r2SCAN predicts that the (210) surface of ScZrAu4 (P4/mmm) has an E_surf of 1.54 J/m^2.
the study of a defect (r²SCAN, against HSE06's band edges) gives Bi incorporated on the Ti sublattice (BiTi) in Sc₂TiO₅ (scandium titanium oxide) (Cmc2₁) a defect formation energy (DFE) with E_F at the center of the band gap, under defect-favoring growth conditions of 1.91 eV.
r2SCAN gives a (112)-oriented ordered Mg₀.₅Cd₀.₅Br₂ surface (I-4) an E_surf of 0.15 J/m^2.
r2SCAN gives LaCuSi (lanthanum copper silicide) (P6₃/mmc) a net magnetic moment μ of 0.00 Bohr magnetons per atom.
RPBE predicts that a (110)-oriented bcc niobium metal surface (slab: large) has an energy of hydrogen adsorption with the revised Perdew–Burke–Ernzerhof (RPBE) functional of -0.78 eV, an energy of sulfur adsorption with the revised Perdew–Burke–Ernzerhof (RPBE) functional of -2.89 eV and a hydrogen adsorption energy minus sulfur adsorption energy calculated with the RPBE functional of 2.11 eV.
r2SCAN gives MnNi₁₅Zn₄ intermetallic (P4/mmm) a shear modulus μ of 81 GPa and a Young's modulus of 213 GPa.
HSE06 gives X2 phase yttrium monosilicate a calculated direct band gap of 6.48 eV, a calculated energy gap including spin-orbit interaction of 6.48 eV, a ρ_calc of 4.41 g/cm^3 and an energy above the lowest-energy combination of other phases of -34 meV/atom. As measured, it has an optical gap of 6.69 eV (8 K) and a density of 4.44 g/cm³ (single crystal, X-ray density, X-ray diffraction).
r2SCAN predicts that a (20-1) slab of AgMg₂InSe₄ (silver magnesium indium selenide) (Cm) has an E_surf of 0.42 J/m^2.
r2SCAN predicts that Ti₂Cr₂C₃ (titanium chromium carbide) (R-3m) has a cell volume per atom of 10.5 A^3/atom.
r2SCAN gives a (21-1) slab of Na₃InBi₂ intermetallic (P2₁/c) (remark: on (21−1), O next to Na, H to Bi and Na) a DFT-r2SCAN reaction barrier for H₂O dissociation from the adsorbed molecular precursor of 0.81 eV and an energy of the H₂O dissociation transition state with the r2SCAN functional of -0.002 eV.
r²SCAN, against HSE06's band edges predicts that W incorporated on the Pt sublattice (WPt) in pyrite platinum dinitride has a donor CTL below the CB minimum of 1.86 eV, a defect acceptor level above the valence band edge of 1.08 eV and a depth of the defect's deepest level from the nearer band edge of 1.08 eV.
r2SCAN gives Nb₅Se₄ (niobium selenide) (I4/m) a surface energy of the most stable facet and termination of 0.33 J/m^2.
r²SCAN+U predicts that GdNiO₂ (gadolinium nickel oxide) (C2/m) has a cell volume per atom of 16.1 A^3/atom.
r²SCAN, of the electrons alone, at long wavelengths gives Ga₂Si₂O₇ (C2/c) a Δn of 0.052 and an optical index n of 1.728.
r2SCAN predicts that Ti₄NbC₄ (titanium niobium carbide) (I4/m) has a K_0 of 222 GPa.
r²SCAN+U predicts that Fe₇TcP₈O₃₂ (Pm) has a ρ_calc of 3.75 g/cm^3 and an energy above the lowest-energy combination of other phases of 23 meV/atom.
r2SCAN predicts that Mg₈Au₆Zn intermetallic (R-3) has a cell volume per atom of 19.6 A^3/atom.
r²SCAN+rVV10 predicts that a (100)-oriented SC16 gallium(III) arsenide surface has an E_surf of 0.72 J/m^2. Measurements on GaAs (zinc-blende, F-43m) find a surface energy of 0.86 J/m² ((110) face).
r2SCAN predicts that AcTaO₄ (actinium tantalum oxide) (Cmc2₁) has a ρ_calc of 9.17 g/cm^3, an energy above the lowest-energy combination of other phases of -85 meV/atom and a crystal binding energy relative to isolated atoms of 7.31 eV atom⁻¹.
r2SCAN predicts that Ta₂Ni₃S₈ (tantalum nickel sulfide) (Pbam) has a cell volume per atom of 18.9 A^3/atom. Experiment gives it a volume of 18.10 Å³/atom (diffraction).
HSE06 gives La₈RuV₇O₃₂ (lanthanum ruthenium vanadium oxide) (P1) (remark: the magnetic order is undecided) a net magnetic moment μ of 0.02 Bohr magnetons per atom.
r2SCAN gives interstitial F (Fᵢ) in ordered W₀.₅Mo₀.₅ (Fd-3m) a binding energy of a single interstitial F atom of -2.03 eV, a volume change on inserting one F atom of 11.9 Å3 and a change in total magnetization of the cell upon insertion of one F atom of 0.00 μ_B.
r2SCAN gives interstitial C (Cᵢ) in CaF2-type cobalt disilicide a binding energy of a single interstitial C atom of -3.14 eV, a volume change on inserting one C atom of 11.5 Å3 and a change in total magnetization of the cell upon insertion of one C atom of 0.00 μ_B.
r2SCAN predicts that a (110)-oriented chalcopyrite cadmium tin diarsenide surface (I-42d) (remark: on (110), next to As and Sn) has a r2SCAN H₂(g) dissociative chemisorption barrier of 0.988 eV, a r2SCAN dissociative adsorption energy of H₂ (adjacent fragments) of -0.34 eV and an energy of the H₂ dissociation transition state with the r2SCAN functional of 0.99 eV.